Computed values

## cubic perovskite TlNiF3 (Pm-3m), +2% biaxial strain in the (110) plane, other dimensions held
PBEsol results
calculated band gap: 1.02 eV

## rhombohedral Ca₄As₂HBr (R3m, rhombohedral), R3m-ordered, unlike-pair fraction 30%
PET-OMat-S (machine-learned potential) results
highest zone-centre vibration of the computed cell: 614.9 cm⁻¹

## orthorhombic Mg₃HfTi₂Ag₆ (Cmmm, orthorhombic), lattice parameters set to Mg₃HfTi₂Pd₆ values
r2SCAN results
density of states within about 0.4 eV of the Fermi level: 0.561 states/eV per atom
spin polarisation near the Fermi level: 13.12 %
largest spin moment on one atom: 0.996 μB

## orthorhombic Na₂MnS₂ (Ibam, orthorhombic), lattice parameters set to Na₂CoS₂ values
PBEsol results
density of states within about 0.2 eV of the Fermi level: 0.299 states/eV per atom
spin polarisation near the Fermi level: 21.69 %
shear modulus (Hill average): 12.46 GPa
Young's modulus (Hill average): 34.01 GPa
largest spin moment on one atom: 3.942 μB
Poisson's ratio (Hill average): 0.365

## tetragonal C₄H₈I₄Sn (P-42₁c, tetragonal), +1.5% (110) biaxial strain
optPBE-vdW results
calculated band gap: 2.89 eV

## monoclinic Mo₂ReS₄Se₂ (Cm, monoclinic), +0.75% (001) biaxial strain
r2SCAN+D3(BJ) results
longest distance from Se to its first shell of neighbours: 2.532 Å
strain normal to the (001) plane: -0.334 %

## tetragonal iron arsenide (I4₁md, tetragonal)
HSE06 results
largest spin moment on one atom: 3.080 μB
observed: FeAs (MnP type, Pnma): ordered moment = 0.5 μB (for Fe, double-helical spin order)

## tetragonal Pb₆CdS₇ (I4/mmm, tetragonal)
PBEsol results
volume: 24.9 Å³/atom

## MgGeAs2 (I-42d), +1.2% biaxial strain in the (100) plane
LDA results
hole mass (harmonic mean over directions): 0.115 m_e

## hexagonal tungsten disulphide (P-6m2, hexagonal), at 3 GPa
HSEsol results
mean electron mass: 0.51 m_e

## CV2 (Pbcn), at 5 GPa
GFN1-xTB (tight binding) results
volume: 10.7 Å³/atom
observed: CV2 (Pbcn) at ambient pressure: volume = 10.99 Å³/atom (diffraction)

## rhombohedral Na₃Ag₃As₂ (R-3m, rhombohedral)
PBEsol results
elastic Debye temperature: 194.5 K

## monoclinic C₉H₉ClO₃ (P2₁, monoclinic), at 1 GPa
HSE06+D3(BJ) results
remark: doubtful
mean electron mass: 6.17 m_e

## cubic Y₃ScS₄ (Pm-3m, cubic)
SevenNet-l3i5 (machine-learned potential) results
bulk modulus: 96 GPa

## LiFe3C (Pm-3m)
SevenNet-l3i5 (machine-learned potential) results
bulk modulus: 142 GPa

## tetragonal Hf₂ZrSiSe₈ (P-42m, tetragonal)
GAM results
energy of formation: -0.43 eV/atom

## orthorhombic Ni₂CuAl₅ (Imm2, orthorhombic)
SevenNet-l3i5 (machine-learned potential) results
lowest optical phonon at the zone centre (negative if imaginary): 73.02 cm⁻¹

## orthorhombic Ca₂TaO₃ (Immm, orthorhombic), at 16 GPa
r2SCAN results
volume: 11.3 Å³/atom

## orthorhombic Ba₄YSbO₈ (Cmmm, orthorhombic)
HSE06 results
calculated band gap: 4.72 eV

## cubic FeMgIn₃ (Pm-3m, cubic)
AM05 results
remark: not the ground state; doubtful: it includes the strain energy of another functional's geometry
energy of formation: 0.23 eV/atom

## rhombohedral MgZn₅Se₆ (R32, rhombohedral)
r2SCAN results
density: 4.882 g/cm³
mean distance to the nearest neighbour: 2.420 Å
lattice constant a: 7.268 Å
lattice constant c: 18.40 Å
mean distance from the Zn site to its 5 nearest neighbours: 2.695 Å

## cubic cobalt diphosphide (Pa-3, cubic)
PET-OMat-S (machine-learned potential) results
energy of formation: -0.34 eV/atom

## CH4N2Te (Pnma)
OFR2 results
calculated smallest direct gap: 2.877 eV

## tetragonal Sc₅HfLi₄ (P4/mmm, tetragonal)
PET-OMat-S (machine-learned potential) results
energy of formation: 0.17 eV/atom